Relaxed structures from a DFT study of interstitial B in Sb2Se3 (Pnma)

They can include metastable forms and reference structures, such as a clean host or a free molecule. Learned potentials proposed many of the starting structures, and made any amorphous part.

A periodic cell (BSb24Se36, charge +3), relaxed in r2SCAN+rVV10:
61
Lattice="0 0 -11.609 0 -11.9659 0 -12.0115 0 0" pbc="T T T"
Sb -4.311 -8.962 -11.375
Sb -4.279 -4.863 -11.257
Sb -4.271 -1.115 -11.26
Se -10.5 -9.002 -11.028
Se -10.461 -5.043 -10.991
Se -10.438 -1.008 -11.006
Se -6.642 -8.962 -10.179
Se -6.587 -5.014 -10.086
Se -6.567 -0.923 -10.052
Sb -11.727 -10.971 -9.713
Sb -11.742 -7.036 -9.684
Sb -11.615 -3.016 -9.636
Se -3.442 -2.986 -9.394
Se -3.364 -7.196 -9.257
Se -3.38 -10.704 -9.235
B -2.979 -8.956 -8.159
Se -9.461 -3.008 -8.095
Se -9.573 -10.899 -8.022
Se -9.595 -7.113 -8.025
Sb -5.705 -10.99 -7.885
Sb -5.676 -6.875 -7.87
Sb -5.655 -2.951 -7.813
Se -1.023 -8.962 -7.548
Se -0.62 -4.978 -7.321
Se -0.626 -1.006 -7.323
Se -4.334 -8.919 -6.588
Se -4.454 -4.939 -6.484
Se -4.472 -0.957 -6.494
Sb -10.251 -5.032 -6.29
Sb -10.256 -1.037 -6.288
Sb -9.85 -9.038 -6.067
Sb -1.738 -10.966 -5.402
Sb -1.733 -6.954 -5.381
Sb -1.691 -2.979 -5.416
Se -7.45 -10.945 -5.189
Se -7.406 -7.051 -5.216
Se -7.517 -3.021 -5.245
Se -11.33 -10.898 -4.448
Se -11.32 -7.078 -4.439
Se -11.341 -3 -4.341
Sb -6.262 -4.999 -3.987
Sb -6.287 -1.033 -3.969
Sb -6.32 -8.999 -3.643
Se -2.503 -8.973 -3.587
Se -2.45 -4.99 -3.581
Se -2.472 -0.974 -3.599
Se -8.441 -4.95 -2.292
Se -8.447 -1.025 -2.287
Se -8.521 -8.971 -2.231
Sb -0.347 -8.95 -2.003
Sb -0.292 -4.978 -2.002
Sb -0.316 -0.966 -2.013
Se -5.35 -10.989 -1.505
Se -5.358 -6.95 -1.512
Se -5.249 -2.976 -1.402
Se -1.533 -6.947 -0.658
Se -1.488 -2.961 -0.682
Se -1.524 -10.938 -0.636
Sb -7.832 -3 -0.551
Sb -7.753 -10.982 -0.397
Sb -7.748 -6.958 -0.395

A periodic cell (BSb24Se36, charge +1), relaxed in r2SCAN+rVV10 with forces of up to 0.16 eV/Å left:
61
Lattice="0 0 -11.609 0 -11.9659 0 -12.0115 0 0" pbc="T T T"
Sb -4.235 -8.944 -11.221
Sb -4.216 -4.958 -11.242
Sb -4.231 -0.973 -11.218
Se -10.415 -1.023 -10.967
Se -10.409 -8.982 -10.946
Se -10.452 -5.006 -10.888
Se -6.62 -8.956 -10.168
Se -6.603 -4.971 -10.209
Se -6.605 -0.988 -10.147
Sb -11.696 -7.004 -9.663
Sb -11.681 -2.987 -9.651
Sb -11.6 -10.985 -9.624
Se -3.442 -10.931 -9.406
Se -3.439 -6.945 -9.422
Se -3.44 -2.997 -9.417
Se -9.444 -10.969 -8.018
Se -9.566 -7.007 -8.017
Se -9.563 -2.942 -8.006
Sb -5.636 -10.928 -7.878
Sb -5.616 -6.88 -7.871
Sb -5.627 -3.001 -7.88
Se -0.675 -4.956 -7.232
Se -0.637 -9.243 -7.025
Se -0.648 -0.705 -7.015
Se -4.478 -8.878 -6.502
Se -4.428 -4.944 -6.466
Se -4.463 -0.99 -6.529
Sb -10.137 -8.992 -6.164
Sb -10.281 -4.987 -6.236
Sb -10.149 -0.973 -6.14
B -0.849 -10.949 -5.85
Sb -1.712 -6.968 -5.288
Sb -1.724 -2.946 -5.299
Se -7.503 -10.993 -5.235
Se -7.52 -7 -5.235
Se -7.509 -3.009 -5.245
Sb -2.946 -10.918 -4.874
Se -11.425 -10.957 -4.395
Se -11.321 -6.975 -4.279
Se -11.337 -2.965 -4.28
Sb -6.323 -8.989 -3.894
Sb -6.35 -5.004 -3.892
Sb -6.338 -1.024 -3.881
Se -2.448 -4.967 -3.515
Se -2.503 -8.808 -3.325
Se -2.556 -1.085 -3.327
Se -8.511 -8.985 -2.317
Se -8.527 -4.97 -2.309
Se -8.512 -0.993 -2.313
Sb -0.23 -4.938 -2.014
Sb -0.241 -0.919 -1.956
Sb -0.194 -8.956 -1.92
Se -5.354 -6.975 -1.588
Se -5.338 -2.97 -1.557
Se -5.336 -10.97 -1.538
Se -1.442 -10.907 -0.578
Se -1.405 -6.941 -0.622
Se -1.41 -2.947 -0.623
Sb -7.714 -10.97 -0.501
Sb -7.715 -6.991 -0.522
Sb -7.715 -2.992 -0.511

A periodic cell (BSb24Se36, charge -1), relaxed in r2SCAN+rVV10 with forces of up to 0.13 eV/Å left:
61
Lattice="0 0 -11.609 0 -11.9659 0 -12.0115 0 0" pbc="T T T"
Sb -4.252 -4.935 -11.278
Sb -4.274 -1.022 -11.251
Se -10.247 -8.918 -11.173
Sb -4.172 -8.948 -11.172
Se -10.385 -1.065 -11.1
Se -10.384 -4.905 -10.986
Se -6.594 -8.964 -10.182
Se -6.637 -4.993 -10.225
Se -6.634 -0.999 -10.138
Sb -11.646 -2.949 -9.86
Sb -11.905 -10.456 -9.834
Sb -11.942 -7.385 -9.818
Se -3.439 -10.956 -9.407
Se -3.451 -6.942 -9.421
Se -3.453 -3.003 -9.432
Se -9.557 -10.88 -8.048
Se -9.709 -7.099 -8.027
Se -9.57 -2.916 -8.027
Sb -5.645 -10.931 -7.869
Sb -5.633 -2.994 -7.871
Sb -5.637 -6.89 -7.826
Se -0.727 -4.944 -7.171
Se -0.699 -0.664 -6.915
Se -0.697 -9.26 -6.779
Se -4.44 -8.88 -6.526
Se -4.401 -4.944 -6.48
Se -4.443 -0.999 -6.548
Sb -10.303 -4.994 -6.293
Sb -10.159 -0.944 -6.257
Sb -10.125 -9.015 -6.19
B -0.863 -10.978 -5.654
Se -7.471 -6.996 -5.254
Se -7.433 -11.022 -5.245
Sb -1.712 -6.891 -5.228
Se -7.471 -3.03 -5.247
Sb -1.697 -2.94 -5.229
Sb -2.969 -10.968 -4.728
Se -11.297 -2.967 -4.265
Se -11.416 -11.012 -4.219
Se -11.325 -6.922 -4.201
Sb -6.253 -9.016 -3.933
Sb -6.296 -5.001 -3.875
Sb -6.286 -1.056 -3.849
Se -2.412 -4.937 -3.409
Se -2.535 -8.818 -3.272
Se -2.555 -1.099 -3.207
Se -8.446 -8.992 -2.364
Se -8.503 -4.99 -2.334
Se -8.489 -0.992 -2.336
Sb -0.127 -8.965 -2.111
Sb -0.112 -4.927 -1.886
Sb -0.12 -0.97 -1.857
Se -5.329 -10.978 -1.555
Se -5.313 -6.984 -1.589
Se -5.369 -2.98 -1.543
Se -1.394 -10.846 -0.596
Se -1.39 -7.003 -0.644
Se -1.443 -2.979 -0.583
Sb -7.709 -10.966 -0.515
Sb -7.68 -6.996 -0.53
Sb -7.864 -3.011 -0.491

A periodic cell (BSb24Se36, atomic moments summing to 0.5 μB), relaxed in r2SCAN+rVV10 with forces of up to 0.23 eV/Å left:
61
Lattice="0 0 -11.609 0 -11.9659 0 -12.0115 0 0" pbc="T T T"
Sb -4.323 -8.954 -11.165
Sb -4.293 -1.065 -11.168
Se -10.607 -8.921 -11.091
Se -10.544 -0.914 -11.078
Sb -4.263 -5.002 -11.035
Se -10.508 -4.934 -11.021
B -1.617 -10.944 -10.551
Se -6.669 -9.026 -10.059
Se -6.675 -5.037 -10.051
Se -6.662 -1.023 -10.079
Sb -11.725 -6.938 -9.704
Sb -11.709 -2.89 -9.746
Se -3.293 -11.006 -9.477
Sb -11.665 -10.892 -9.494
Se -3.49 -7.02 -9.295
Se -3.476 -3.003 -9.307
Se -9.507 -6.907 -8.147
Se -9.501 -2.871 -8.149
Se -9.038 -10.795 -7.934
Sb -5.689 -6.986 -7.724
Sb -5.658 -2.977 -7.691
Se -0.56 -8.911 -7.367
Se -0.626 -4.886 -7.355
Se -0.542 -0.859 -7.35
Sb -6.168 -10.96 -7.308
Se -4.558 -9.003 -6.409
Se -4.494 -4.991 -6.387
Se -4.492 -1.024 -6.355
Sb -10.156 -8.86 -6.301
Sb -10.252 -4.874 -6.347
Sb -10.147 -0.879 -6.316
Sb -1.672 -10.835 -5.404
Sb -1.725 -6.832 -5.432
Sb -1.723 -2.853 -5.435
Se -7.567 -7.052 -5.128
Se -7.548 -3.048 -5.125
Se -7.472 -11.095 -4.937
Se -11.339 -2.888 -4.377
Se -11.318 -10.866 -4.318
Se -11.368 -6.856 -4.349
Sb -6.417 -5.049 -3.786
Sb -6.217 -1.178 -3.695
Sb -6.294 -8.929 -3.636
Se -2.492 -8.837 -3.636
Se -2.487 -4.854 -3.631
Se -2.438 -0.915 -3.621
Se -8.536 -9.016 -2.202
Se -8.566 -5.03 -2.2
Se -8.475 -1.053 -2.216
Sb -0.291 -8.738 -2.068
Sb -0.229 -0.96 -2.064
Sb -0.326 -4.848 -2.036
Se -5.407 -10.992 -1.452
Se -5.427 -7.013 -1.453
Se -5.392 -3.087 -1.422
Se -1.768 -10.877 -0.896
Se -1.559 -6.817 -0.708
Se -1.533 -2.851 -0.674
Sb -7.781 -11.05 -0.354
Sb -7.818 -7.049 -0.354
Sb -7.787 -3.046 -0.362

A periodic cell (BSb24Se36, charge +2, atomic moments summing to 0.5 μB), relaxed in r2SCAN+rVV10 with forces of up to 0.11 eV/Å left:
61
Lattice="0 0 -11.609 0 -11.9659 0 -12.0115 0 0" pbc="T T T"
Sb -3.925 -8.966 -11.231
Sb -4.296 -4.984 -11.173
Sb -4.289 -0.985 -11.173
Se -10.371 -9.015 -10.865
Se -10.544 -5.012 -10.935
Se -10.521 -1.037 -10.942
Se -6.666 -4.993 -10.113
Se -6.657 -1.005 -10.108
Se -7.061 -8.987 -9.901
Sb -11.759 -11.04 -9.573
Sb -11.744 -3.011 -9.592
Sb -11.782 -6.962 -9.542
Se -3.483 -10.939 -9.369
Se -3.477 -7.003 -9.375
Se -3.463 -2.995 -9.366
B -9.02 -8.983 -9.287
Se -9.445 -10.738 -8.204
Se -9.444 -7.234 -8.224
Se -9.501 -2.996 -8.078
Sb -5.674 -10.932 -7.777
Sb -5.663 -6.97 -7.763
Sb -5.616 -2.976 -7.794
Se -0.561 -5.052 -7.386
Se -0.57 -0.939 -7.378
Se -0.654 -8.969 -7.252
Se -4.481 -8.953 -6.412
Se -4.448 -4.967 -6.421
Se -4.468 -0.972 -6.422
Sb -10.261 -4.864 -6.184
Sb -10.27 -1.114 -6.205
Sb -10.326 -8.978 -6.067
Sb -1.753 -10.976 -5.422
Sb -1.749 -6.935 -5.423
Sb -1.816 -2.969 -5.267
Se -7.547 -11.009 -5.199
Se -7.544 -7.026 -5.21
Se -7.541 -3.031 -5.198
Se -11.232 -2.993 -4.461
Se -11.363 -10.979 -4.347
Se -11.357 -6.954 -4.349
Sb -6.383 -9.013 -3.827
Sb -6.379 -5.04 -3.821
Sb -6.365 -1.02 -3.838
Se -2.491 -8.963 -3.621
Se -2.397 -4.928 -3.543
Se -2.396 -1.023 -3.538
Se -8.564 -8.988 -2.272
Se -8.567 -4.997 -2.269
Se -8.554 -1.012 -2.272
Sb -0.334 -8.933 -2.147
Sb -0.228 -4.906 -1.796
Sb -0.211 -1.004 -1.809
Se -5.35 -10.944 -1.482
Se -5.378 -7.018 -1.476
Se -5.372 -2.998 -1.503
Se -1.494 -6.966 -0.675
Se -1.451 -10.892 -0.645
Se -1.55 -2.937 -0.573
Sb -7.743 -11.001 -0.482
Sb -7.767 -6.99 -0.472
Sb -7.748 -3.007 -0.452

A periodic cell (BSb24Se36, charge +2, atomic moments summing to 0.6 μB), relaxed in r2SCAN+rVV10 with forces of up to 0.10 eV/Å left:
61
Lattice="0 0 -11.609 0 -11.9659 0 -12.0115 0 0" pbc="T T T"
Sb -4.256 -9.002 -11.255
Sb -4.282 -4.98 -11.227
Sb -4.268 -1.073 -11.246
Se -10.454 -8.982 -10.96
Se -10.512 -4.944 -11.022
Se -10.484 -1.076 -11.012
Sb -8.22 -3.038 -10.835
Se -6.699 -9.011 -10.267
Se -6.658 -5.09 -10.052
Se -6.65 -0.969 -10.086
Sb -11.759 -2.993 -9.59
Sb -11.604 -10.952 -9.548
Se -3.508 -11.005 -9.452
Sb -11.627 -7.019 -9.545
Se -3.511 -7.003 -9.436
Se -3.456 -3.026 -9.416
Se -9.438 -6.938 -8.054
Se -9.422 -10.987 -8.047
Se -9.553 -2.983 -8.04
Sb -5.606 -10.94 -7.758
Sb -5.613 -7.022 -7.739
Sb -5.597 -2.991 -7.746
Se -0.553 -8.96 -7.397
Se -0.617 -4.966 -7.289
Se -0.609 -0.966 -7.294
Se -4.4 -5.014 -6.475
Se -4.386 -0.963 -6.482
Se -4.374 -8.983 -6.447
Sb -10.204 -8.962 -6.28
Sb -10.262 -5.009 -6.199
Sb -10.259 -0.944 -6.188
Sb -1.7 -2.949 -5.394
Sb -1.704 -10.926 -5.318
Sb -1.708 -6.945 -5.324
Se -7.429 -3.046 -5.319
Se -7.512 -11.04 -5.164
Se -7.518 -7.019 -5.168
Se -11.305 -10.929 -4.339
Se -11.31 -6.983 -4.343
Se -11.357 -2.969 -4.305
Sb -6.27 -5.025 -3.917
Sb -6.256 -1.058 -3.921
Sb -6.331 -9.021 -3.817
Se -2.491 -4.971 -3.583
Se -2.482 -0.946 -3.577
Se -2.455 -8.94 -3.532
Se -8.54 -9.011 -2.305
Se -8.421 -4.725 -2.284
Se -8.407 -1.33 -2.288
Sb -0.324 -4.921 -2.018
Sb -0.323 -0.94 -1.997
Sb -0.313 -8.917 -1.889
Se -5.35 -11.021 -1.573
Se -5.362 -6.988 -1.577
B -7.566 -3.03 -1.469
Se -5.526 -3.03 -1.535
Se -1.55 -2.926 -0.69
Se -1.511 -10.918 -0.604
Se -1.501 -6.897 -0.614
Sb -7.721 -11.016 -0.514
Sb -7.732 -7.037 -0.516

A periodic cell (BSb24Se36, charge +1), relaxed in r2SCAN+rVV10 with forces of up to 0.29 eV/Å left:
61
Lattice="0 0 -11.609 0 -11.9659 0 -12.0115 0 0" pbc="T T T"
Sb -4.183 -5 -11.157
Sb -4.222 -9.045 -11.127
Sb -4.148 -1.05 -11.139
Se -10.447 -9.097 -11.01
Se -10.452 -5.091 -11.007
Se -10.445 -1.11 -11.044
Se -6.658 -8.921 -10.226
Se -6.63 -5.016 -10.226
Sb -11.691 -11.093 -9.76
Se -6.413 -0.818 -9.771
Sb -11.644 -3.092 -9.68
Sb -11.629 -7.088 -9.63
Se -3.438 -6.972 -9.356
Se -3.441 -3.102 -9.356
Se -3.607 -10.994 -9.226
B -5.292 -11.74 -8.322
Se -9.543 -11.111 -8.096
Se -9.464 -7.069 -8.075
Se -9.491 -3.082 -8.083
Sb -5.676 -3.057 -7.759
Sb -5.554 -6.845 -7.707
Sb -6.647 -10.047 -7.454
Se -0.63 -9.042 -7.335
Se -0.617 -5.07 -7.319
Se -0.638 -1.075 -7.318
Se -4.591 -0.903 -6.746
Se -4.476 -8.854 -6.437
Sb -10.264 -9.096 -6.291
Sb -10.246 -5.087 -6.286
Se -4.377 -4.912 -6.347
Sb -10.271 -1.13 -6.256
Sb -1.742 -11.036 -5.437
Sb -1.718 -7.053 -5.375
Sb -1.716 -3.057 -5.417
Se -7.453 -3.045 -5.24
Se -7.53 -11.014 -5.109
Se -7.511 -6.984 -5.085
Se -11.385 -11.047 -4.366
Se -11.349 -7.069 -4.321
Se -11.362 -3.065 -4.339
Sb -6.262 -5.024 -3.843
Sb -6.276 -1.098 -3.834
Sb -6.266 -8.946 -3.69
Se -2.497 -9.044 -3.579
Se -2.478 -5.048 -3.577
Se -2.534 -1.051 -3.626
Se -8.471 -1.017 -2.361
Se -8.506 -9.044 -2.258
Se -8.497 -4.924 -2.288
Sb -0.348 -9.013 -2.021
Sb -0.334 -5.04 -2.011
Sb -0.376 -1.042 -2.039
Se -5.357 -7.024 -1.594
Se -5.306 -11.008 -1.486
Se -5.319 -2.93 -1.438
Se -1.533 -3.017 -0.661
Se -1.547 -11.012 -0.64
Se -1.508 -7.017 -0.645
Sb -7.718 -10.951 -0.494
Sb -7.756 -3.061 -0.546
Sb -7.703 -6.963 -0.436

A periodic cell (BSb24Se36, charge +3), relaxed in r2SCAN+rVV10:
61
Lattice="0 0 -11.609 0 -11.9659 0 -12.0115 0 0" pbc="T T T"
Sb -4.304 -8.955 -11.151
Sb -4.303 -4.962 -11.154
Sb -4.299 -0.969 -11.181
Se -10.542 -1.047 -11.073
Se -10.485 -9.035 -10.9
Se -10.5 -5.02 -10.923
Se -6.748 -8.99 -10.189
Se -6.747 -4.96 -10.197
Se -6.65 -0.992 -10.094
Sb -11.755 -11.023 -9.7
Sb -11.758 -3.009 -9.712
Sb -11.712 -7.023 -9.542
Se -3.485 -10.928 -9.39
Se -3.589 -6.972 -9.375
Se -3.471 -3.001 -9.397
Se -9.498 -6.996 -8.06
Se -9.584 -11.313 -8.045
Se -9.581 -2.739 -8.032
Sb -5.643 -10.943 -7.803
Sb -5.633 -2.927 -7.81
Sb -5.692 -6.941 -7.619
B -10.454 -1.037 -7.366
Se -0.646 -9.018 -7.32
Se -0.644 -4.978 -7.307
Se -0.428 -1.024 -7.251
Se -4.417 -0.947 -6.465
Se -4.48 -8.941 -6.398
Se -4.468 -4.93 -6.413
Sb -10.297 -8.976 -6.258
Sb -10.277 -5.025 -6.271
Sb -1.726 -6.986 -5.409
Se -7.528 -11.06 -5.264
Sb -1.697 -11.011 -5.308
Se -7.506 -2.964 -5.263
Sb -1.692 -2.983 -5.322
Se -7.556 -6.998 -5.169
Sb -9.727 -1.043 -4.942
Se -11.295 -7.012 -4.43
Se -11.312 -10.917 -4.198
Se -11.327 -3.092 -4.18
Sb -6.434 -8.993 -3.763
Sb -6.279 -1.015 -3.812
Sb -6.406 -5.025 -3.742
Se -2.437 -8.996 -3.573
Se -2.431 -4.996 -3.568
Se -2.489 -1.01 -3.523
Se -8.631 -1.015 -2.419
Se -8.633 -8.997 -2.262
Se -8.62 -4.96 -2.266
Sb -0.332 -8.923 -1.875
Sb -0.322 -5.029 -1.854
Sb -0.326 -0.984 -1.881
Se -5.425 -10.977 -1.555
Se -5.463 -6.982 -1.618
Se -5.406 -2.981 -1.551
Se -1.556 -10.912 -0.605
Se -1.607 -6.971 -0.585
Se -1.543 -3.008 -0.604
Sb -7.838 -6.976 -0.518
Sb -7.741 -10.871 -0.381
Sb -7.736 -3.078 -0.403

A periodic cell (BSb48Se72, charge +3), relaxed in r2SCAN+rVV10:
121
Lattice="0 11.9659 11.609 0 11.9659 -11.609 -12.0115 0 11.609" pbc="T T T"
Se -0.629 14.904 -7.308
Se -0.391 10.96 -7.243
Sb -1.686 9.003 -5.307
Sb -1.685 12.918 -5.296
Sb -6.34 10.953 -3.809
Se -2.459 14.911 -3.554
Se -2.458 7.022 -3.55
Se -2.494 10.968 -3.494
Se -8.519 10.96 -2.262
Sb -0.355 2.991 -2.001
Sb -0.355 18.923 -2.005
Sb -0.34 6.938 -1.832
Sb -0.358 10.964 -1.82
Sb -0.345 14.98 -1.842
Se -5.356 8.972 -1.468
Se -5.353 12.961 -1.471
Se -5.403 16.946 -1.547
Se -1.52 20.921 -0.651
Se -1.562 4.958 -0.586
Se -1.557 8.948 -0.557
Se -1.558 12.989 -0.555
Se -1.574 16.969 -0.6
Sb -7.751 8.981 -0.44
Sb -7.749 12.938 -0.445
Sb -4.27 10.97 0.425
Sb -4.271 18.962 0.43
Sb -4.283 6.983 0.471
Se -10.516 10.959 0.504
Sb -4.281 14.954 0.467
Se -6.667 6.954 1.505
Se -6.627 10.961 1.52
Se -6.667 14.973 1.499
Sb -11.71 12.946 1.864
Se -3.527 4.919 2.244
Se -3.468 8.953 2.248
Se -3.468 12.98 2.249
Se -3.527 17.017 2.239
Se -3.48 20.924 2.234
Se -9.555 9.256 3.57
Se -9.553 12.653 3.568
Se -9.476 16.929 3.57
Sb -5.646 8.979 3.77
Sb -5.645 12.971 3.772
Sb -5.652 4.986 3.91
Sb -5.641 16.962 3.911
Sb -5.638 20.963 3.857
B -10.417 10.957 4.246
Se -0.624 6.957 4.316
Se -0.639 10.966 4.336
Se -0.626 14.971 4.316
Se -0.639 18.99 4.316
Se -4.442 2.97 5.215
Se -4.478 6.966 5.184
Se -4.481 10.972 5.167
Se -4.462 14.974 5.176
Se -4.435 18.978 5.219
Se -4.412 22.936 5.172
Sb -10.283 6.944 5.358
Sb -10.28 14.992 5.357
Sb -10.253 18.959 5.38
Sb -1.723 4.944 6.215
Sb -1.741 8.966 6.235
Sb -1.741 12.97 6.235
Sb -1.728 16.988 6.224
Se -7.529 0.953 6.414
Se -7.534 4.947 6.441
Se -7.512 8.985 6.382
Se -7.513 12.936 6.38
Se -7.528 16.962 6.448
Se -7.518 20.952 6.416
Sb -9.749 10.957 6.704
Se -11.324 5.026 7.246
Se -11.321 16.899 7.242
Se -11.324 8.912 7.466
Se -11.316 13.02 7.461
Sb -6.351 2.945 7.779
Sb -6.284 10.958 7.781
Sb -6.341 18.958 7.79
Sb -6.4 6.918 7.892
Sb -6.396 14.985 7.885
Se -2.504 6.933 8.036
Se -2.532 10.966 8.037
Se -2.501 14.997 8.043
Se -8.625 10.963 9.203
Se -8.543 2.931 9.34
Se -8.542 18.99 9.34
Se -8.587 6.944 9.378
Se -8.584 14.981 9.377
Sb -0.336 10.962 9.57
Se -5.406 8.988 10.058
Se -5.407 12.937 10.07
Se -5.403 16.943 10.059
Se -1.523 12.975 10.966
Sb -7.783 4.909 11.131
Sb -7.781 17.009 11.127
Sb -7.715 8.85 11.238
Sb -7.717 13.072 11.244
Sb -4.269 14.952 12.048
Sb -4.274 10.97 12.08
Se -10.446 2.965 12.281
Se -10.487 6.964 12.281
Se -10.496 10.964 12.255
Se -10.489 14.966 12.287
Se -10.46 18.955 12.269
Se -6.708 7.007 13.028
Se -6.709 14.914 13.033
Se -6.653 10.964 13.116
Sb -11.717 20.953 13.46
Sb -11.662 4.962 13.644
Sb -11.662 8.979 13.643
Sb -11.664 12.962 13.645
Sb -11.674 16.974 13.637
Se -3.491 12.973 13.842
Se -9.473 8.983 15.174
Se -9.475 12.946 15.175
Se -9.485 16.978 15.174
Sb -5.643 12.949 15.474
Sb -10.247 10.968 16.977
Sb -10.257 14.949 16.99
Se -11.374 8.95 18.913
Se -11.372 12.983 18.909

A periodic cell (BSb48Se72, charge +3), relaxed in r2SCAN+rVV10:
121
Lattice="0 11.9659 11.609 0 11.9659 -11.609 -12.0115 0 11.609" pbc="T T T"
Se -0.612 10.963 -7.292
Se -0.595 14.952 -7.286
Sb -1.711 8.979 -5.356
Sb -1.699 12.958 -5.345
Sb -6.357 10.947 -3.837
Se -2.512 6.969 -3.555
Se -2.499 10.976 -3.536
Se -2.495 14.954 -3.539
Se -8.518 10.954 -2.257
Sb -0.379 2.987 -1.97
Sb -0.352 6.97 -1.964
Sb -0.318 10.97 -2
Sb -0.329 14.953 -1.962
Sb -0.318 18.932 -1.994
Se -5.364 12.941 -1.49
Se -5.36 16.975 -1.479
Se -5.307 8.986 -1.447
Se -1.53 4.976 -0.603
Se -1.501 8.965 -0.624
Se -1.518 12.955 -0.616
Se -1.52 16.954 -0.617
Se -1.505 20.945 -0.625
Sb -7.79 8.929 -0.504
Sb -7.769 12.974 -0.429
Sb -4.304 10.749 0.309
Sb -4.33 14.967 0.254
Sb -4.304 19.173 0.315
Sb -4.195 6.88 0.533
Se -10.449 10.961 0.619
Se -6.652 14.958 1.447
Se -6.629 6.954 1.484
Se -6.56 11.006 1.576
Se -6.567 18.926 1.567
Sb -11.601 12.959 2.001
Se -3.469 8.91 2.247
Se -3.456 4.937 2.291
Se -3.468 21.008 2.254
Se -3.389 13.212 2.387
Se -3.394 16.713 2.374
B -3.006 14.96 3.47
Se -9.45 8.956 3.558
Se -9.437 12.948 3.57
Se -9.432 16.953 3.566
Sb -5.708 12.867 3.723
Sb -5.706 17.056 3.736
Sb -5.645 4.967 3.848
Sb -5.668 8.907 3.814
Sb -5.669 21.021 3.818
Se -1.051 14.962 4.106
Se -0.61 6.978 4.313
Se -0.637 10.954 4.308
Se -0.64 18.95 4.315
Se -4.371 14.97 5.04
Se -4.485 10.917 5.119
Se -4.48 19 5.121
Se -4.44 3 5.209
Se -4.457 6.944 5.193
Se -4.463 22.978 5.196
Sb -10.27 6.958 5.362
Sb -10.246 10.953 5.373
Sb -10.232 14.953 5.372
Sb -10.243 18.949 5.368
Sb -1.706 8.962 6.246
Sb -1.774 12.948 6.221
Sb -1.773 16.956 6.229
Sb -1.697 4.982 6.267
Se -7.522 1.032 6.447
Se -7.527 8.968 6.403
Se -7.443 12.976 6.429
Se -7.442 16.932 6.428
Se -7.526 20.944 6.401
Se -7.52 4.963 6.452
Se -11.368 4.901 7.196
Se -11.35 8.959 7.317
Se -11.328 12.958 7.317
Se -11.325 16.953 7.32
Sb -6.284 10.975 7.67
Sb -6.279 18.933 7.66
Sb -6.284 2.991 7.82
Sb -6.345 7.001 7.761
Se -2.504 10.975 8.05
Sb -6.342 14.948 8.013
Se -2.532 14.949 8.047
Se -2.495 6.972 8.072
Se -8.454 10.932 9.339
Se -8.446 18.978 9.34
Se -8.49 2.998 9.378
Se -8.505 7 9.358
Se -8.544 14.956 9.387
Sb -0.35 10.966 9.654
Se -5.367 12.97 10.107
Se -5.366 16.947 10.104
Se -5.302 8.972 10.171
Se -1.532 12.963 11.008
Sb -7.782 9.015 11.114
Sb -7.77 4.986 11.185
Sb -7.731 12.943 11.227
Sb -7.725 16.965 11.235
Sb -4.257 14.964 12.004
Sb -4.194 11.072 12.15
Se -10.446 2.988 12.231
Se -10.45 6.983 12.226
Se -10.491 14.961 12.239
Se -10.445 10.997 12.266
Se -10.443 18.919 12.267
Se -6.624 11.006 13.108
Se -6.647 14.956 13.074
Sb -11.6 4.988 13.612
Sb -11.614 8.981 13.61
Sb -11.731 12.989 13.55
Sb -11.722 16.935 13.572
Sb -11.611 20.934 13.614
Se -3.458 13.023 13.9
Se -9.448 8.981 15.158
Se -9.577 13.062 15.222
Se -9.576 16.846 15.232
Sb -5.641 12.997 15.453
Sb -10.267 10.968 16.962
Sb -9.866 14.931 17.21
Se -11.366 13.04 18.793
Se -11.344 8.983 18.916
